compound & space group & case & functional & remark & result & expt. \\
\hline
Cd₂ZnSe₃ & I-4m2, tetragonal & (100) surface plane, 4.3 Å film & PBE+D3(BJ) & - & valence band maximum below the vacuum level 5.77 eV & - \\
LaNbO4 & I41/a & - & PBE0@PBE & - & calculated lowest direct band-gap energy E_dir 7.014 eV & LaNbO4 (C2/c): optical gap = 4.35 eV (from a fit that allows for excitons, at an unstated temperature, by diffuse reflectance, on a powder) \\
TiV3Al2C2 & P3m1 & Ge substituting for Al (next to 6 Al and 6 V), 1 in 8 & GGA-PBEsol & - & density of electronic states g(E) within roughly 0.4 eV on either side of the Fermi level 0.523 states/eV per atom & - \\
ordered Sc₀.₈Al₀.₂N & Immm, orthorhombic & oxygen-for-nitrogen substitution (O_N) (site 2 of 3), 10% O & r²SCAN & - & unit cell dimension a 3.108 Å; unit-cell parameter b 4.443 Å; unit-cell edge length c 15.60 Å; average of the 6 shortest interatomic distances from the doping site 2.259 Å; change in cell volume per atom -0.343 % & - \\
cubic InP & F-43m, cubic & (110) surface plane, 12.5 Å film & PW91 & - & valence band maximum below the vacuum level 5.21 eV & ionisation energy = 5.69 eV (zincblende, (110) face, 300 K, photoemission) \\
L11 NiCu & R-3m, rhombohedral & (10-10) surface plane, 4.4 Å film & SevenNet-0 (machine-learned potential) & - & surface formation energy 1.73 J/m2 & - \\
ScSbSe₂Te & R3m, rhombohedral & - & HSE & - & calculated lowest direct band-gap energy E_dir 1.046 eV & - \\
monoclinic KO₃Cl & - & (010) surface plane, 11.2 Å film & PBEsol+D3(BJ) & - & surface formation energy 0.41 J/m2 & - \\
CdMgZn₂S₄ & P3m1, trigonal & neutral magnesium vacancy (V_Mg), 32-atom cell, from the pure elements & LDA & doubtful: it includes the strain energy of another functional's geometry & ΔEf 5.86 eV & - \\
InGa₃AlP₅ & R3m, rhombohedral & (11-20) surface plane, 7.8 Å film & HSE & - & calculated energy gap 2.01 eV & - \\
Cd₅ZnSe₆ & R3, rhombohedral & neutral selenium vacancy (V_Se) (site 1 of 4), 24-atom cell & HSE06@PBE & - & calculated energy gap between occupied and unoccupied states 1.716 eV & - \\
body-centered cubic Nb & - & (110) surface plane, 7.0 Å film & WC & doubtful: it includes the strain energy of another functional's geometry & surface formation energy 2.35 J/m2 & Nb (Im-3m): mean surface energy = 2.1 J/m² (high temperature, near melting point) \\
theta-Al₂O₃ & - & (100) surface plane, 11.5 Å film & HSE06@PBE & - & valence band maximum below the vacuum level 8.29 eV & - \\
rhombohedral graphite (C) & R-3m, rhombohedral & two-dimensional (2D) nanosheet, 2 layers & rev-vdW-DF2 & - & mean nearest-neighbor separation 1.423 Å; distance between the outermost atomic planes 3.336 Å; mean interlayer spacing ⟨d⟩ 3.335 Å & - \\
alpha-Sn & Fd-3m, cubic & (001) surface plane, 4.9 Å film, hydrogen-capped & PBEsol+D3 & - & CBM depth below vacuum 3.73 eV & - \\
CSi₄ & C2/m, monoclinic & (010) surface plane, 5.2 Å film & GGA-PBE & doubtful: it includes the strain energy of another functional's geometry & surface formation energy 1.24 J/m2 & - \\